crystal & symmetry & case & theory & remark & result & lab value \\
\hline
AgSi4(100) surface & #69 & slab thickness = 4.9 Å & GGA-PBEsol & - & mean distance to the nearest neighbour 2.426 Å; distance between the film's outermost nuclei 2.964 Å; shortest distance between two atoms 2.397 Å & - \\
Mg2SO & #123 & - & PET-OMat-S (machine-learned potential) & - & volume 14.1 Å³/atom & - \\
ordered Mg0.75Zn0.25O & #221 & Al-for-Zn substitution, on 1 of 4 sublattice sites & GGA-PBEsol & - & substitution energy -1.52 eV & - \\
cubic Bi2Pt & - & - & PET-OMat-S (machine-learned potential) & - & volume 26.6 Å³/atom & volume 25.09 Å³/atom (diffraction) \\
SnSi2 & #119 & - & PET-OMAD-S (machine-learned potential) & - & volume 24.4 Å³/atom & - \\
ordered K0.5Na0.5H(110) surface & #123 & slab thickness = 12.8 Å & rSCAN & doubtful: it includes the strain energy of another functional's geometry & surface energy 0.10 J/m2 & - \\
ordered Al0.75In0.25 & #166 & neutral vacant Al site, 36-atom simulation cell, -1.5% equibiaxial strain parallel to (111) & GGA-PBE & - & density of states within about 0.4 eV of the Fermi level 0.438 states/eV per atom & - \\
In3GaO6 & R3 & Sn substituting for In (site 1 of 3), 1 in 12 & GGA-PBEsol & - & lattice constant a 5.409 Å; lattice constant c 14.26 Å; mean distance from the doped site to its 6 nearest neighbours 2.125 Å; change in volume per atom 0.815 % & - \\
HfZr3O8 & I-42m & - & HSE & - & calculated widest gap near the Fermi level 5.796 eV; calculated gap between filled and empty levels 5.796 eV & - \\
Pd3PtZr4Si4 & #6 & Sc-for-Zr substitution (site 2 of 4), on 1 of 8 sublattice sites & AM05 & doubtful: it includes the strain energy of another functional's geometry & substitution energy 0.21 eV & - \\
Co9NbTa2(0001) surface & #164 & slab thickness = 6.3 Å & GGA-PBE & - & surface energy 2.74 J/m2 & - \\
CaMg3H8 & Immm & Au substituting for Mg (site 1 of 2), 1 in 6 & SevenNet-0 (machine-learned potential) & - & substitution energy 1.57 eV & - \\
MoRe2O9 & #65 & Br-for-O substitution (site 3 of 4), on 1 of 18 sublattice sites & GGA-PBE & - & density of states within about 0.4 eV of the Fermi level 0.382 states/eV per atom & - \\
MnSb4 & C2/m & (110) surface, 3.9 Å film & GGA-PBE & - & surface energy 0.54 J/m2 & - \\
pilsenite (Bi4Te3) & - & (11-20) surface plane, slab thickness = 11.1 Å & HSEsol & - & calculated band gap 0.00 eV & - \\
ThTl3 & Pm-3m & (111) surface, 5.5 Å film & r2SCAN+SOC & - & density of states within about 0.2 eV of the Fermi level 0.823 states/eV per atom & - \\
Mn2CoNi & P4/mmm & - & MACE-MPA-0 (machine-learned potential) & - & volume 12.3 Å³/atom & - \\
GaAl2Se2S & - & two-dimensional (2D) nanosheet & r²SCAN & - & ionization energy 6.19 eV & - \\
Ga2S2Se(010) surface & #9 & slab thickness = 13.1 Å & HSE06@PBE & - & calculated smallest direct gap 2.488 eV & - \\
L10-ordered GaMn(110) surface & - & slab thickness = 5.7 Å & GGA-PBE & - & density of states within about 0.2 eV of the Fermi level 0.830 states/eV per atom; spin polarisation near the Fermi level 0.71 %; largest spin moment on one atom 3.126 μB & - \\
ordered PtS0.4Se1.6 & #1 & neutral Pt-on-Se antisite defect (site 8 of 8), 30-atom supercell & rVV10 & - & density of states within about 0.4 eV of the Fermi level 0.198 states/eV per atom & - \\
ordered TiSi0.5Ge0.5 & #12 & Ga-for-Si substitution, on 1 of 7 sublattice sites & LDA & - & density of states within about 0.4 eV of the Fermi level 0.651 states/eV per atom & - \\
Td-IrTaTe4 & - & two-dimensional (2D) nanosheet, 1-layer & PBE+D3(BJ) & - & cleavage energy 0.60 J/m2 & - \\
SnNi3(100) surface & #59 & slab thickness = 8.4 Å & GGA-PBEsol & - & mean distance to the nearest neighbour 2.517 Å; distance between the film's outermost nuclei 6.628 Å; shortest distance between two atoms 2.487 Å & - \\